With GW (G0W0 from HSE06), we obtain for rock-salt BaS in Fm-3m (+2.4% biaxial strain in the (111) plane, other dimensions held) a calculated band gap of 3.9 eV. Experiment gives unstrained BaS (NaCl structure, Fm-3m) a band gap of 3.81 eV (2 K, indirect, X-Gamma).
Calculations on Ag2MgC2O6 in R-3 with HSE06@PBE yield a calculated band gap of 3.1 eV.
Calculations on Cd₃Zn₃Se₅Te in P3m1 (+0.8% biaxial strain in the (0001) plane) with r2SCAN yield a calculated band gap of 0.9 eV.
With HSEsol, we obtain for ordered GaP₀.₄As₀.₄Sb₀.₂ in R3m a calculated band gap of 0.5 eV.
With HSE06, we obtain for TaIr₅ in C2/m (on the lattice of TaPt5) a calculated band gap of 0.0 eV.
Calculations on L10 AuCu in P4/mmm (-3% biaxial strain in the (100) plane) with r2SCAN yield a calculated band gap of 0.0 eV.
With rev-vdW-DF2, we obtain for tellurium in R-3 (at 1.5 GPa) (remark: doubtful: the gap is so narrow that the bands may be crossed or inverted) a calculated band gap of 0.1 eV. When Te (P3121) at ambient pressure is measured, the band gap is 0.33 eV (0 K).
With PBEsol, we obtain for TiZrNiSi₃ in Amm2 a calculated band gap of 0.0 eV.
Calculations on FeSi-type RuSi in P213 (+0.75% biaxial strain in the (111) plane) with HISS (remark: doubtful: the k-points may have missed a band edge, or a crossing of bands) yield a calculated band gap of 1.0 eV. When unstrained RuSi (P213) is measured, the band gap is 0.31 eV (activated resistivity).
With r²SCAN+rVV10, we obtain for tungsten triselenide in Pm-3m a calculated band gap of 0.0 eV.
Calculations on SrPbGe₂O₆ in Fm-3m (+1.5% uniaxial strain along [111], other dimensions held) with rVV10 yield a calculated band gap of 0.0 eV.
Calculations on Ga₅Al₂As₅Sb₂ in R3m (+4.5% uniaxial strain along [0001]) with PBEsol yield a calculated band gap of 0.0 eV.